GGA-PBEsol run on WPb₂ (P6₂22) finished: cell parameter a = 5.460 angstrom, c = 7.554 angstrom, theoretical density = 15.28 g/cm³, average nearest-neighbour interatomic distance = 2.958 angstrom, distance from lead to the closest atom in its first coordination shell = 2.958 angstrom, largest Pb–ligand distance in the first coordination shell = 3.774 angstrom
rVV10 run on Ge₂SnMgO₄ (P4mm), under 3 GPa pressure finished: cell parameter a = 3.793 angstrom, c = 8.233 angstrom, theoretical density = 4.939 g/cm³, average nearest-neighbour interatomic distance = 2.077 angstrom, distance from germanium to the closest atom in its first coordination shell = 2.111 angstrom, largest Ge–ligand distance in the first coordination shell = 2.124 angstrom
GGA-PBE run on Ni₂Bi₃Sb (P2₁) finished: cell parameter a = 6.509 angstrom, unit-cell parameter b = 6.506 angstrom, c = 6.510 angstrom, angle β between the conventional lattice vectors a and c = 91.00 degrees
GGA-PBE run on WVO₄ (Cmmm), -1.2% [100] uniaxial strain finished: cell parameter a = 6.565 angstrom, unit-cell parameter b = 6.847 angstrom, c = 2.880 angstrom, theoretical density = 7.664 g/cm³, average nearest-neighbour interatomic distance = 1.960 angstrom, distance from vanadium to the closest atom in its first coordination shell = 1.976 angstrom
PBE+U run on tetragonal spinel CoV₂O₄ finished: cell parameter a = 6.029 angstrom, c = 8.621 angstrom
GGA-PBE run on Sc₂Ni₂Sn (P4/mbm) finished: cell parameter a = 7.115 angstrom, c = 3.404 angstrom, theoretical density = 6.282 g/cm³, average nearest-neighbour interatomic distance = 2.631 angstrom [experiment: a = 7.093, c = 3.38 Å (diffraction)]
PBE+U run on MnNiGaO4 (Imma) finished: cell parameter a = 5.930 angstrom, unit-cell parameter b = 6.020 angstrom, c = 8.574 angstrom
GGA-PBE run on Nb₂CN (Imma), -1% [100] uniaxial strain finished: cell parameter a = 4.385 angstrom, unit-cell parameter b = 4.463 angstrom, c = 17.98 angstrom, theoretical density = 7.998 g/cm³, average nearest-neighbour interatomic distance = 2.185 angstrom, distance from carbon to the closest atom in its first coordination shell = 2.173 angstrom
GGA-PBEsol run on wurtzite indium phosphide, +2.4% [0001] uniaxial strain finished: cell parameter a = 4.128 angstrom, c = 6.975 angstrom, theoretical density = 4.704 g/cm³, average nearest-neighbour interatomic distance = 2.550 angstrom, distance from phosphorus to the closest atom in its first coordination shell = 2.550 angstrom, largest P–ligand distance in the first coordination shell = 2.582 angstrom [experiment: InP (P63mc): a = 4.142, c = 6.801 Å (nanostructure, X-ray diffraction); unstrained InP (sphalerite, F-43m): density = 4791 kg/m³]
GGA-PBEsol run on MnFePd₆ (P4/mmm) finished: cell parameter a = 5.426 angstrom, c = 3.837 angstrom, theoretical density = 11.01 g/cm³, average nearest-neighbour interatomic distance = 2.700 angstrom, distance from manganese to the closest atom in its first coordination shell = 2.713 angstrom, largest Mn–ligand distance in the first coordination shell = 2.725 angstrom
GGA-PBE run on AgCuNiSn (F4̄3m) finished: cell parameter a = 6.298 angstrom, theoretical density = 9.274 g/cm³, average nearest-neighbour interatomic distance = 2.727 angstrom
GGA-PBEsol run on TaTi₃Si₃Ge (Pm) finished: cell parameter a = 4.416 angstrom, unit-cell parameter b = 3.579 angstrom, c = 7.512 angstrom, theoretical density = 6.733 g/cm³, average nearest-neighbour interatomic distance = 2.574 angstrom, angle β between the conventional lattice vectors a and c = 90.15 degrees
GGA-PBE run on ZrCo6Ge6 (P6/mmm), +2% biaxial strain in the (0001) plane finished: cell parameter a = 5.168 angstrom, c = 7.687 angstrom, theoretical density = 8.223 g/cm³, average nearest-neighbour interatomic distance = 2.451 angstrom, distance from cobalt to the closest atom in its first coordination shell = 2.431 angstrom, largest Co–ligand distance in the first coordination shell = 2.675 angstrom [experiment: unstrained ZrCo6Ge6 (P6/mmm): a = 5.061, c = 7.808 Å (diffraction), density = 8.45 g/cm³]
GGA-PBE run on Cr₁₂B₃As₂P₄ (Pm) finished: cell parameter a = 9.130 angstrom, unit-cell parameter b = 3.388 angstrom, c = 9.135 angstrom, angle β between the conventional lattice vectors a and c = 119.9 degrees
GGA-PBE run on CuAu-I-type GaSb₀.₅As₀.₅, (110) biaxial strain, ε = -0.8% finished: cell parameter a = 4.238 angstrom, c = 5.943 angstrom, theoretical density = 5.229 g/cm³, average nearest-neighbour interatomic distance = 2.562 angstrom, distance from antimony to the closest atom in its first coordination shell = 2.645 angstrom, largest Sb–ligand distance in the first coordination shell = 2.645 angstrom
GGA-PBEsol run on SnRuAs₂ (R3m) finished: cell parameter a = 4.027 angstrom, c = 20.20 angstrom, theoretical density = 6.489 g/cm³, average nearest-neighbour interatomic distance = 2.433 angstrom, distance from arsenic to the closest atom in its first coordination shell = 2.358 angstrom, largest As–ligand distance in the first coordination shell = 2.653 angstrom
GGA-PBEsol run on As2S3, sheet, +1% uniaxial strain in its plane, at right angles to a shortest lattice vector finished: cell parameter a = 5.835 angstrom, unit-cell parameter b = 8.602 angstrom, average nearest-neighbour interatomic distance = 2.269 angstrom, geometric thickness (center to center of the outermost atoms) = 2.543 angstrom, distance from sulfur to the closest atom in its first coordination shell = 2.266 angstrom, largest S–ligand distance in the first coordination shell = 2.290 angstrom
PBE+D3(BJ) run on HfSSe (P3m1) finished: cell parameter a = 3.661 angstrom, c = 17.72 angstrom, theoretical density = 7.013 g/cm³, average nearest-neighbour interatomic distance = 2.598 angstrom, distance from hafnium to the closest atom in its first coordination shell = 2.539 angstrom, largest Hf–ligand distance in the first coordination shell = 2.672 angstrom
GGA-PBEsol run on ordered AlSb₀.₂₅P₀.₇₅ (P4̄3m) finished: cell parameter a = 5.643 angstrom, theoretical density = 2.980 g/cm³, average nearest-neighbour interatomic distance = 2.425 angstrom, distance from antimony to the closest atom in its first coordination shell = 2.573 angstrom, largest Sb–ligand distance in the first coordination shell = 2.573 angstrom
GGA-PBEsol run on Co2NiCu2Al5 (P4mm), +0.75% biaxial strain in the (001) plane finished: cell parameter a = 2.876 angstrom, c = 14.60 angstrom, theoretical density = 6.029 g/cm³, average nearest-neighbour interatomic distance = 2.480 angstrom, distance from copper to the closest atom in its first coordination shell = 2.556 angstrom, largest Cu–ligand distance in the first coordination shell = 2.979 angstrom
GGA-PBEsol run on Ru5CuAl6 (Cmmm), -3.6% uniaxial strain along [001] finished: cell parameter a = 6.025 angstrom, unit-cell parameter b = 17.87 angstrom, c = 2.894 angstrom, theoretical density = 7.789 g/cm³, average nearest-neighbour interatomic distance = 2.542 angstrom, distance from aluminum to the closest atom in its first coordination shell = 2.530 angstrom
GGA-PBE run on Pt2GeSi (Pmma), +3% biaxial strain in the (001) plane finished: cell parameter a = 5.122 angstrom, unit-cell parameter b = 5.128 angstrom, c = 4.961 angstrom, theoretical density = 12.51 g/cm³, average nearest-neighbour interatomic distance = 2.466 angstrom, distance from germanium to the closest atom in its first coordination shell = 2.464 angstrom
GGA-PBEsol run on white tin (tin) finished: cell parameter a = 5.829 angstrom, c = 3.163 angstrom, theoretical density = 7.339 g/cm³, average nearest-neighbour interatomic distance = 3.020 angstrom, distance from tin to the closest atom in its first coordination shell = 3.020 angstrom, largest Sn–ligand distance in the first coordination shell = 3.163 angstrom [experiment: a = 5.831, c = 3.182 Å (β), density = 7.3 g/cm³ (white tin (β, body-centred tetragonal))]
GGA-PBE run on rhombohedral barium titanate finished: cell parameter a = 5.748 angstrom, c = 7.097 angstrom, theoretical density = 5.720 g/cm³, average nearest-neighbour interatomic distance = 2.058 angstrom, distance from titanium to the closest atom in its first coordination shell = 1.872 angstrom, largest Ti–ligand distance in the first coordination shell = 1.872 angstrom [experiment: a = 5.654, c = 6.954 Å (diffraction); BaTiO3 (P4mm): density = 5.9 g/cm³]
GGA-PBEsol run on Ge₂SiN₄ (Cc), (001) biaxial strain, ε = -1% finished: cell parameter a = 6.687 angstrom, unit-cell parameter b = 9.392 angstrom, c = 5.816 angstrom, theoretical density = 5.091 g/cm³, average nearest-neighbour interatomic distance = 1.782 angstrom, distance from silicon to the closest atom in its first coordination shell = 1.740 angstrom
GGA-PBEsol run on PtNiGe₂ (Pmc2₁), -1% [001] uniaxial strain finished: cell parameter a = 3.578 angstrom, unit-cell parameter b = 5.990 angstrom, c = 5.453 angstrom, theoretical density = 11.34 g/cm³, average nearest-neighbour interatomic distance = 2.392 angstrom, distance from germanium to the closest atom in its first coordination shell = 2.373 angstrom
PBE+U run on Rb₂K₂Ni₃O₆ (C2/m) finished: cell parameter a = 9.240 angstrom, unit-cell parameter b = 6.271 angstrom, c = 7.924 angstrom, angle β between the conventional lattice vectors a and c = 91.20 degrees
LDA run on Pb₃HfTi₂O₉ (Cmmm), under 2 GPa pressure finished: cell parameter a = 5.566 angstrom, unit-cell parameter b = 16.69 angstrom, c = 3.962 angstrom, theoretical density = 9.379 g/cm³, average nearest-neighbour interatomic distance = 2.072 angstrom, distance from hafnium to the closest atom in its first coordination shell = 1.981 angstrom
r²SCAN run on Ba2ZrTiO6 (P4/mmm), +1.6% uniaxial strain along [110] finished: cell parameter a = 4.145 angstrom, c = 8.142 angstrom, theoretical density = 6.052 g/cm³, average nearest-neighbour interatomic distance = 2.187 angstrom, distance from oxygen to the closest atom in its first coordination shell = 1.938 angstrom, largest O–ligand distance in the first coordination shell = 2.133 angstrom
GGA-PBE run on TiSiC₂ (P3m1), -2% [0001] uniaxial strain finished: cell parameter a = 3.217 angstrom, c = 10.44 angstrom, theoretical density = 3.549 g/cm³, average nearest-neighbour interatomic distance = 1.935 angstrom, distance from silicon to the closest atom in its first coordination shell = 1.882 angstrom, largest Si–ligand distance in the first coordination shell = 1.947 angstrom
r²SCAN run on Cd3B2Ge3C2 (P-6m2), at 6 GPa finished: cell parameter a = 3.553 angstrom, c = 13.52 angstrom, theoretical density = 6.752 g/cm³, average nearest-neighbour interatomic distance = 2.161 angstrom, distance from boron to the closest atom in its first coordination shell = 2.149 angstrom, largest B–ligand distance in the first coordination shell = 2.149 angstrom
GGA-PBE run on NdMn₂Cu₃Pb (Pnma) finished: cell parameter a = 8.691 angstrom, unit-cell parameter b = 5.223 angstrom, c = 10.83 angstrom